At the r2SCAN level, Sr₂Rh₃IrAs₄ (space group P4̄m2, no. 115) shows a volume of 18.7 Å³ per atom.

At the r2SCAN level, MgRh4 (space group I4/m) shows a volume of 14.1 Å³ per atom.

At the r2SCAN+rVV10 level, In5AtBr4 (space group C2/m) shows a volume of 33.8 Å³ per atom.

At the r2SCAN level, Nb2Fe (space group I4/mcm) shows a volume of 15.9 Å³ per atom.

According to r2SCAN, IrZn₄Ga (space group C2/c, no. 15) has a volume of 14.5 Å³ per atom.

According to r2SCAN, Ca₂Au₅Al₃ (space group Cmc2₁, no. 36) has a volume of 19.6 Å³ per atom.

According to r2SCAN, MgAl2B28 (space group Cm) has a volume of 7.8 Å³ per atom.

At the r2SCAN level, KLiBaH₄ (space group Cmcm, no. 63) shows a volume of 15.9 Å³ per atom.

According to r2SCAN, Sc₆InS₃ (space group P2₁/m, no. 11) has a volume of 20.7 Å³ per atom.

According to r2SCAN, MgTiCu₂ (space group P4/mmm, no. 123) has a volume of 14.8 Å³ per atom.

At the r2SCAN+U level, Cu2O(SeO3) (space group P213) shows a volume of 12.8 Å³ per atom.

At the r2SCAN+U level, LiNi(CO₃)(SO₄) (space group P2₁, no. 4) shows a volume of 12.0 Å³ per atom.

According to r2SCAN+rVV10, CaY₅Bi₆ (space group C2/m, no. 12) has a volume of 31.5 Å³ per atom.

At the r2SCAN level, MgPd₁₅Cu₄ (space group P4/mmm, no. 123) shows a volume of 14.3 Å³ per atom.

At the r2SCAN level, ZnInGa4 (space group C2/m) shows a volume of 19.4 Å³ per atom.

At the r2SCAN level, AgSbSiO₅ (space group Pnna, no. 52) shows a volume of 13.5 Å³ per atom.

According to r2SCAN, CaLaMgTaO₆ (space group Pc, no. 7) has a volume of 12.3 Å³ per atom.

According to r2SCAN, MoCoNi3 (space group Cm) has a volume of 11.4 Å³ per atom.

According to r2SCAN, Y5NiCu4 (space group P4/mmm) has a volume of 20.4 Å³ per atom.

At the r2SCAN level, Au₈In₂Al (space group C2/m, no. 12) shows a volume of 19.2 Å³ per atom.

At the r2SCAN level, Bi₂CmO₄Br (space group P4/mmm, no. 123) shows a volume of 18.1 Å³ per atom.

Experiment gives Al2(HPO3)3 (P63/m) a volume of 11.14 Å³/atom (293 K, diffraction). At the r2SCAN level, Al₂(HPO₃)₃ (space group P6₃/m, no. 176) shows a volume of 11.2 Å³ per atom.

At the r2SCAN+U+rVV10 level, RbSrTiCl₆ (space group Cc, no. 9) shows a volume of 26.3 Å³ per atom.

At the r2SCAN level, Li₄BiSc₃S₈ (space group R3̄m, no. 166) shows a volume of 18.9 Å³ per atom.